Computed values

With r²SCAN+rVV10, we obtain for RbSrSb (P4/nmm, No. 129) a mean atomic volume of 45.0 Å3/atom.
Calculations on BiRuO₃(SeO₄) (P3̄, No. 147) with r²SCAN+rVV10 yield a bulk modulus B of 56 GPa.
With evGW0 from r²SCAN, we obtain for YIn₂(BO₃)₃ (P3̄c1, No. 165) a minimum vertical QP gap in eigenvalue-only self-consistent GW with fixed W (evGW0) of 6.92 eV.
With an estimate of Ce³⁺'s light (r²SCAN+U ΔSCF and a learned potential's force constants), we obtain for YAP (YAlO₃) a predicted Stokes shift ΔS of the Ce³⁺ activator of 0.18 eV and an estimated FWHM of each of the two Ce³⁺ emission bands at 300 K of 175 meV.
With r²SCAN, we obtain for N-Nb2O5 (C2/m) a mass per unit volume of 4.46 g/cm³, an E_compound − E_competing phases of -71 meV/atom and an energy of cohesion of 6.75 eV atom⁻¹. In experiments on Nb2O5 (phase not stated), the density is 4.6 g/cm³ (given as specific gravity) and the cohesive energy is 6.79 eV per atom.
Calculations on a (001)-oriented surface of MgB₂C₂ (Cmce, No. 64) with r²SCAN yield an adsorption energy of intact CH₄ (r²SCAN) of -0.20 eV.
With r²SCAN+rVV10, we obtain for K₄PtIn₂ (P3̄m1, No. 164) a bulk modulus B of 9 GPa.
Calculations on LaLuB₂O₆ (P1̄, No. 2) with HSE yield a computed band-gap energy of 6.60 eV.
With DFT-LDA, we obtain for RbBaZrNbO₆ (F4̄3m, No. 216) a mean atomic volume of 13.5 Å3/atom.
Calculations on Tl₂Ce₄O₁₁ (P2₁/c, No. 14) with r²SCAN yield a shear elastic modulus of 50 GPa and a tensile modulus of 134 GPa.
Calculations on NaAg₂Mg₂Ga₃S₈ (P4̄, No. 81) with HSE yield a mean atomic volume of 22.3 Å3/atom.
With r²SCAN, we obtain for Mg3Cr2F12 (P21212) a mass per unit volume of 3.53 g/cm³, an E_compound − E_competing phases of 40 meV/atom and an energy of cohesion of 4.78 eV atom⁻¹.
With r²SCAN, we obtain for CaY₂Sb₂Te (Immm, No. 71) a bulk modulus B of 53 GPa.
Calculations on HgIr₂Se₄ (Fd3̄m, No. 227) with r²SCANh yield a net magnetic moment μ of 0.00 μ_B/atom.
With r²SCAN, we obtain for the (0001) surface of Th6Zn3Ga2Al2Si7 (P3m1) (remark: on the second side of (0001), next to Ga and Si) a dissociative adsorption barrier of gas-phase H₂ (r2SCAN) of 1.33 eV, a H₂ dissociation TS energy (r2SCAN) of 1.33 eV and a DFT-r2SCAN energy of side-by-side H₂ dissociation products of 0.27 eV.
With r²SCAN, we obtain for Sr₁₁Ge₄N₆ (P4/nbm, No. 125) a bulk modulus B of 47 GPa.